{"formula": "zircon-type ScAsO4", "sg": "I4_1/amd, #141", "xc": "DFT (PBEsol)", "average volume per atom [Å3/atom]": 12}
{"formula": "AgZn2", "sg": "P6_3/mmc, #194", "xc": "HSE03", "average volume per atom [Å3/atom]": 16}
{"formula": "SrPb2Se3", "sg": "Immm, #71", "xc": "DFT (PBEsol)", "average volume per atom [Å3/atom]": 29}
{"formula": "scheelite YNbO4", "measured": "YNbO4 (C2/c): volume 12.22 Å³/atom (diffraction)", "xc": "SevenNet-l3i5 (machine-learned potential)", "average volume per atom [Å3/atom]": 13}
{"formula": "Ta3Se4", "sg": "P6_3/m, #176", "xc": "DFT (r2SCAN)", "average volume per atom [Å3/atom]": 22}
{"formula": "Pd6Au3In2Sb", "sg": "Immm, #71", "xc": "DFT (PBEsol)", "average volume per atom [Å3/atom]": 16}
{"formula": "K2SrPbGe2O7", "sg": "P3", "xc": "DFT (PBEsol)", "average volume per atom [Å3/atom]": 18}
{"formula": "SrCuBiS3", "sg": "P2_1/m, #11", "xc": "SevenNet-l3i5 (machine-learned potential)", "average volume per atom [Å3/atom]": 24}
{"formula": "Cu2HgSiSe2Te2", "sg": "Fmm2", "xc": "AM05", "average volume per atom [Å3/atom]": 25}
{"formula": "CrCo3", "sg": "I4/mmm, #139", "xc": "DFT (PBEsol)", "remark": "doubtful", "average volume per atom [Å3/atom]": 10}
{"formula": "CoNi2Zn", "sg": "P4/mmm, #123", "xc": "DFT (r2SCAN)", "average volume per atom [Å3/atom]": 11}
{"formula": "ordered Sn0.2Ge0.8", "sg": "I4_1/a, #88", "xc": "DFT (PBEsol)", "average volume per atom [Å3/atom]": 25}
{"formula": "Mn4PdPtNi6", "sg": "C2/m, #12", "xc": "MACE-MPA-0 (machine-learned potential)", "average volume per atom [Å3/atom]": 13}
{"formula": "WPt3Cu2", "sg": "P4/mmm, #123", "xc": "PET-OMat-S (machine-learned potential)", "average volume per atom [Å3/atom]": 14}
{"formula": "LaSb2", "sg": "P4/nmm, #129", "xc": "PET-MAD-S 1.6 (machine-learned potential)", "average volume per atom [Å3/atom]": 31}
{"formula": "La4SnPbO10", "sg": "P2/m", "xc": "DFT (PBEsol)", "average volume per atom [Å3/atom]": 14}
{"formula": "ordered AlP0.5Sb0.5", "sg": "R-3m, #166", "xc": "DFT (PBEsol)", "average volume per atom [Å3/atom]": 19}
{"formula": "YRhZnCd3", "sg": "R3m, #160", "xc": "SOGGA", "average volume per atom [Å3/atom]": 18}
{"formula": "La2Cu3Al", "sg": "P63/mmc", "xc": "PET-OMat-S (machine-learned potential)", "average volume per atom [Å3/atom]": 20}
{"formula": "Zr2Ir2Cu2AlGa", "sg": "P-4m2", "xc": "MACE-MPA-0 (machine-learned potential)", "remark": "doubtful: this method may have relaxed the cell to another structure than the given one", "average volume per atom [Å3/atom]": 16}
{"formula": "Mg3TiCo3Rh", "sg": "I2_12_12_1, #24", "xc": "MACE-MPA-0 (machine-learned potential)", "average volume per atom [Å3/atom]": 14}
{"formula": "Zr4AuGa", "sg": "P4/mcc, #124", "xc": "DFT (r2SCAN)", "average volume per atom [Å3/atom]": 21}
{"formula": "Sc4RuZnGa2", "sg": "R-3m, #166", "xc": "PET-OMat-S (machine-learned potential)", "average volume per atom [Å3/atom]": 18}
{"formula": "ordered Mg0.125Zn0.875Se0.125Te0.875", "sg": "Pmm2, #25", "xc": "hybrid DFT (HSE06)", "average volume per atom [Å3/atom]": 29}